First-principles data

## Cs$_3$BiO$_3$ in I$\bar{4}$3m
HSE06 results
volume: 30 Å³/atom

## Nb$_6$Hg$_2$Zn in I4/mmm
PBEsol results
volume: 18 Å³/atom

## GaRhTe3 in R3m
r2SCAN+rVV10 results
volume: 28 Å³/atom

## spinel hafnium(IV) nitride
r2SCANh results
volume: 13 Å³/atom
expt.: Hf3N4 (I-43d): volume 10.75 Å³/atom (diffraction)

## Sn$_3$(SO$_4$)$_2$(SeO$_4$)$_4$ in P2$_1$/c
r2SCAN+rVV10 results
volume: 13 Å³/atom

## Cu3Sn4I in C2/m
r2SCAN+rVV10 results
volume: 22 Å³/atom

## Ba$_{16}$SrCu$_8$Te$_7$O$_{48}$ in P4/mmm
r2SCAN+U results
volume: 14 Å³/atom

## Sr$_{21}$Zn$_{41}$Si$_3$P$_{40}$ in P3
LAK results
volume: 21 Å³/atom

## In$_2$Se$_3$ (indium(III) selenide) in Fddd
r2SCAN+rVV10 results
volume: 26 Å³/atom
expt.: In2Se3 (R-3m): volume 27.85 Å³/atom (diffraction)

## Be$_4$B$_6$O$_{13}$ in R3m
HSE06 results
volume: 8 Å³/atom

## LaCuTeSe in P21/c
r2SCAN+rVV10 results
volume: 25 Å³/atom

## NbSCl in Pnnm
HSE06+D3 results
volume: 18 Å³/atom